Computed values

- monoclinic ReGe$_2$ (C2/m): r2SCAN meta-GGA magnetic moment 0.00 μB per atom
- NdTe (Fm-3m): r2SCAN meta-GGA Nd d-state contribution to DOS(E$_F$) 0.96 per eV per Nd atom
- Ca6N (P-3m1): r2SCAN+rVV10 formation enthalpy -0.37 eV atom⁻¹
- orthorhombic RbKCoO$_3$ (Ama2), transition: Néel: r2SCAN+U fit to orders T_N^MF (total-energy mapping) 1241 K, Curie-Weiss temperature from energy mapping -1285 K, width of the magnon spectrum from mapping the energies of magnetic orders onto a spin model 126 meV, spin-wave velocity (total-energy mapping) 55.4 km/s
- hexagonal Mg$_2$Ga (P$\bar{6}$2c): r2SCAN meta-GGA density ρ 3.33 g/cm3, energy relative to competing phases -4 meV atom⁻¹, cohesive energy 2.24 eV atom⁻¹, N(E$_F$) 0.31 per eV per atom; vs lab value: density 3.25 g/cm³ (single crystal, X-ray density)
- monoclinic K$_7$I$_5$ (C2/m): HSEsol calculated E$_{gap}$ 0.90 eV
- K3Gd2Ir2O8 (P2): r2SCAN meta-GGA magnetic moment 0.87 μB per atom
- cubic La$_3$Ga (Pm$\bar{3}$m), (110)-oriented surface: r2SCAN meta-GGA work function 2.53 eV
- Fe2TiO4 (Imma): r2SCAN meta-GGA mean atomic volume 10.9 Å3/atom; vs lab value: Fe2TiO4 (Fd-3m): volume 11.14 Å³/atom (diffraction)
- rhombohedral CdCrF$_6$ (R$\bar{3}$): r2SCAN meta-GGA formation enthalpy -2.66 eV atom⁻¹
- rhombohedral Na$_2$GeTeO$_6$ (R3): r2SCAN meta-GGA mean atomic volume 12.0 Å3/atom; vs lab value: Na2GeTeO6 (P-31c): volume 11.96 Å³/atom (diffraction)
- Ba3Mn2O5 (C2/m): r2SCAN+U calculated E$_{gap}$ 2.17 eV